Computed values

When an atomically thin sheet of triclinic As2S3 (space group P-1, no. 2) (2-layer) is calculated with r²SCAN, the calculated direct gap Eg,dir is 2.291 eV. In the lab, bulk As2S3 (phase not stated) shows a smallest direct gap of 2.9 eV (single crystal, 10 K, strong direct-transition edge, optical absorption).
When C40 NbSi2 is calculated with GGA-PBE, the cell volume per atom is 14.7 A^3/atom. As measured, it has a volume of 14.60 Å³/atom (diffraction).
When orthorhombic MgTi2O4 (space group Cmcm, no. 63) is calculated with GGA-PBE, the average DOS within approximately ±0.4 eV of the Fermi level is 0.420 states/eV per atom.
When the 4H-ZnS (11-20) surface (slab thickness = 7.7 Å) is calculated with GGA-PBE, the mean NN distance is 2.292 Å, the vertical distance between the film's topmost and bottommost nuclei is 6.104 Å and the separation of the closest pair of atoms is 2.267 Å.
We ran GGA-PBEsol on orthorhombic ordered PtGe0.5Si0.5 (space group Pmn21, no. 31) and found that its unit-cell parameter a is 3.622 Å, its lattice parameter b is 5.702 Å, its cell parameter along the c axis is 5.996 Å, its density ρ is 13.17 g/cm³, its mean NN distance is 2.457 Å and its separation of the closest pair of atoms is 2.418 Å.
We ran HSE06@PBE on an atomically thin sheet of monoclinic PdPtCl4 (space group Pc, no. 7) (1 monolayer) (remark: doubtful) and found that its ionization energy is 7.40 eV.
When the (11-20) surface of Al2CTe (space group R3m) (5.4 Å film) is calculated with HSE (remark: doubtful: the step to a band edge, which was taken from another method's bands, may not hold here), the ionization energy is 4.79 eV.
When Ga2SbP (space group P-4m2) is calculated with MACE-MPA-0 (machine-learned potential), the cell volume per atom is 25.0 A^3/atom.
When an atomically thin sheet of SiP is calculated with GGA-PBE, the ionization energy is 5.83 eV.
We ran rVV10 on an atomically thin sheet of 1T-Sc2CCl2 (1 monolayer) and found that its cleavage energy is 0.31 J/m2.
When a Ga substitutional on Cd in tetragonal Ni2CdO4 (space group I41/a, no. 88) (1 in every 4 substituted) is calculated with r²SCAN, the average DOS within approximately ±0.4 eV of the Fermi level is 0.298 states/eV per atom, the spin polarisation in the vicinity of the Fermi level is 99.86 %, the M_tot per cell is 9 μ_B and the highest spin moment of any atom is 1.046 μ_B.
We ran r2SCAN0 on a neutral missing Al atom (next to 3 N) in trigonal GaAlNP (space group P3m1, no. 156) (36-atom supercell) (remark: doubtful: the k-mesh, or the interpolation on it, may be too coarse) and found that its M_tot per cell is 1 μ_B and its highest spin moment of any atom is 0.149 μ_B.